crystal  symmetry  case  method  result  experiment
AlHf3C  Pm-3m  -  PBEsol  K_0 159 GPa  -
cubic plumbous fluoride  -  -1.5% biaxial strain in the (111) plane  GW (G₀W₀@PBE)  calculated minimum direct band gap 6.556 eV  unstrained PbF2 (Fm-3m): band gap = 5.84 eV (298 K, reflectance)
ordered Sn0.5Ge0.5Pb7  Amm2  -  PBE  N(E) within ~0.4 eV of E_F 0.331 states/eV per atom  -
PbMgSe2  P3m1  -  PBE  calculated energy band gap 0.95 eV  -
W2Mo2SeTe7  P3m1  +1% biaxial strain in the (0001) plane  rev-vdW-DF2  strain energy per atom 2.228 meV per atom; mean in-plane stress σ_∥ (positive = tensile) 1.533 GPa  -
BBiO4  I-4  -  PET-OMat-S (machine-learned potential)  K_0 26 GPa  -
NiCo2Fe3  P4/mmm  -1% biaxial strain in the (100) plane  PBE  largest local magnetic moment (spin contribution) 2.788 μB; mean in-plane stress σ_∥ (positive = tensile) -0.682 GPa  -
SnSi5C6  P3m1  at 1.5 GPa  PET-OMat-S (machine-learned potential)  V/N 11.3 Å³/atom  -
SrCaNF  R3m  +0.5% biaxial strain in the (0001) plane  PBEsol  strain energy per atom 0.292 meV per atom; mean in-plane stress σ_∥ (positive = tensile) 0.752 GPa  -
ordered Si3.5Ge1.5C2  R3m  at 3 GPa  PBEsol  N(E) within ~0.4 eV of E_F 0.237 states/eV per atom  -
mercury dibromide (HgBr2)  P42/nmc  -3% biaxial strain in the (001) plane, other dimensions held  GW (G₀W₀@PBE)  calculated energy band gap 2.25 eV  unstrained HgBr2 (Cmc21): band gap = 3.3 eV
ordered Sn0.5Ge0.5Te  R-3m  -0.8% biaxial strain in the (0001) plane  PET-OMat-S (machine-learned potential)  V/N 29.7 Å³/atom  -
antifluorite sodium monoxide  -  +2.4% biaxial strain in the (110) plane, other dimensions held  PBEsol  lowest q = 0 optical phonon frequency ν_opt (minus sign if imaginary) 220.3 cm⁻¹; mean high-frequency relative permittivity 3.325; direction-averaged n(0) 1.823  -
ordered CrP0.5As0.5  P-6m2  -  PBE  V/N 14.9 Å³/atom  -
AlGaS3  Cm  -  MACE-MPA-0 (machine-learned potential)  lowest q = 0 optical phonon frequency ν_opt (minus sign if imaginary) 45.51 cm⁻¹  -
Zr2SiN4  Cc  -  PBE  V/N 12.1 Å³/atom  -